DFT results

| crystal | space group | system | theory | remark | result | measured |
|---|---|---|---|---|---|---|
| (001)-oriented Pd5PbSe2 surface | I4/mmm, tetragonal | slab: large | r2SCAN | - | r²SCAN adsorption energy of OH 1.69 eV; r²SCAN adsorption energy of OOH 4.87 eV; OH adsorption energy minus OOH adsorption energy with the r2SCAN meta-GGA functional -3.177 eV | - |
| Sc3Se2S2 | C2/m, monoclinic | - | r2SCAN | - | magnetization M 0.00 μ_B/atom | - |
| orthorhombic β-LiAlO2 | - | - | r2SCAN | - | formation energy per atom -2.96 eV/atom | LiAlO2 (phase not stated): formation enthalpy = -1190 kJ/mol (298 K) |
| scheelite-type DyNbO4 | - | - | HSE06 | 4f levels left out | calculated smallest direct gap 5.62 eV | DyNbO4 (monoclinic fergusonite, C2/c): band gap = 4.93 eV (powder, UV-vis diffuse reflectance) |
| YNiGe2 | Cmcm | (131) surface | the study of adsorption in BEEF-vdW (on RPBE's structures) | - | BEEF-vdW ensemble uncertainty in the H adsorption energy 0.08 eV; BEEF-vdW ensemble uncertainty in the S adsorption energy 0.17 eV; σ_BEEF-vdW(ΔE_ads(H) − ΔE_ads(S)) 0.19 eV | - |
| TiNb2B4 | Immm | - | r2SCAN | - | elastic shear modulus 226 GPa; tensile modulus 529 GPa | - |
| (001)-oriented BiZr2O2 surface | I4/mmm, tetragonal | - | r2SCAN+rVV10 | - | surface energy per unit area 1.17 J/m2 | - |
| K2Cu2HfSe4 | C2/m | - | r2SCAN | - | formation energy per atom -1.15 eV/atom | - |
| Bi7Ta3O18 | P1, triclinic | - | r2SCAN | - | formation energy per atom -2.02 eV/atom | - |
| phenacite-type Ge3N4 | - | neutral vacancy on the N sublattice | r2SCAN | - | net moment change per monovacancy (ΔM_vac) 1 Bohr magnetons | - |
| Sr2GaSbO6 | C2/m | (11-1) surface | HSE06, as a correction to r2SCAN+rVV10 | from the mean of two faces 2.1 eV apart; about 2.1 eV more on a face of like energy | ionisation potential at the HSE06 level 5.97 eV; electron affinity (EA) from the HSE06 hybrid functional 2.66 eV | - |
| In2V2O7 | Pnma, orthorhombic | - | r2SCAN+U | - | maximum local moment m_max 0.81 Bohr magnetons; saturation magnetisation μ_0M_s 0.19 T; energy change from FM to the most stable non-FM ordering 3.3 meV per magnetic atom | - |
| (111)-oriented Y2BiO surface | P4/nmm, tetragonal | - | r2SCAN+rVV10 | - | E_vac − E_F 3.33 eV | - |
| ordered LiSn0.5Si0.5S2 | I-42m, tetragonal | - | r2SCAN+rVV10 | - | formation energy per atom -1.02 eV/atom | - |
| (10-17)-oriented SnBi2Se surface | R-3m, rhombohedral | - | r2SCAN+rVV10 | perhaps lowered by a distortion | surface energy per unit area 0.44 J/m2 | - |
| HfCu2P2 | P-3m1, trigonal | - | r2SCAN | - | density ρ 8.03 g/cm3; energy relative to the most stable decomposition products -64 meV per atom; cohesive energy (E_coh) 4.90 eV/atom; electronic density of states at the Fermi level N(E_F) 0.10 per eV per atom | - |
| (100)-oriented AgZnGaTe3 surface | C222, orthorhombic | - | r2SCAN+rVV10 | - | surface energy per unit area 0.46 J/m2 | - |
| Hg2GeTe4 | I-4, tetragonal | - | r2SCAN+rVV10 | - | mean atomic volume 32.7 Å³/atom | - |
| Cs2MgSiO4 | Cmc21, orthorhombic | - | r2SCAN+U | - | density ρ 4.22 g/cm3; energy relative to the most stable decomposition products 19 meV per atom | - |
| (110)-oriented luzonite-type In0.25Ga0.75N surface | - | - | DD-RSH-CAM, as a correction to r2SCAN | from the mean of two faces 0.6 eV apart | EA (DD-RSH-CAM) 4.00 eV; IP (DD-RSH-CAM, most stable surface) 6.41 eV | - |
| Sc3Ti5N8 | R-3m, rhombohedral | - | r2SCAN+rVV10 | - | mean atomic volume 10.0 Å³/atom | - |
| Lu2CSe | P63/mmc, hexagonal | - | the study of doping limits (r2SCAN, against HSE06's band edges) | - | E_CBM − E_pin for n-type doping -1.82 eV; p-type doping limit relative to the valence band maximum -0.11 eV | - |
| Ag2GeSe2S | Cmc21, orthorhombic | Pd at an interstitial site | the study of a defect (r2SCAN+rVV10, against HSE06's band edges) | - | defect formation energy for a midgap Fermi level, minimized over the allowed atomic chemical potentials 0.87 eV; interstitial formation energy at mid-gap (elemental reference) 0.22 eV | - |
| (22-3)-oriented ordered Mg0.6Hg0.4Se surface | C2, monoclinic | - | r2SCAN+rVV10 | - | surface energy per unit area 0.50 J/m2 | - |
| Li2GeS3 | P61 | - | r2SCAN | - | density ρ 2.49 g/cm3; energy relative to the most stable decomposition products -20 meV per atom; cohesive energy (E_coh) 3.68 eV/atom | - |
| MnFe7 | I4/mmm, tetragonal | - | r2SCAN | - | calculated energy band gap 0.00 eV | - |
| (011)-oriented CaMg11Al surface | C2/m, monoclinic | - | r2SCAN | - | E_vac − E_F 3.64 eV | - |
| GeSiS3 | P21/c | - | r2SCAN+rVV10 | - | formation energy per atom -0.55 eV/atom | - |
| Ti8C2N3 | C2/m | (111) surface | r2SCAN | - | surface energy per unit area 2.26 J/m2 | - |
| V5GeSi2 | I4/mcm, tetragonal | - | PBEsol | - | magnetization M 0.00 μ_B/atom | - |
| L12 ScPt3 | Pm-3m | (111) surface | RPBE | - | oxygen adsorption energy calculated with the RPBE functional 0.45 eV; CO adsorption energy (RPBE) -1.55 eV; ΔE(*O) − ΔE(*CO) (GGA-RPBE) 2.00 eV | - |
| MnP-type MoAs | Pnma | - | PBEsol | - | calculated energy band gap 0.00 eV | - |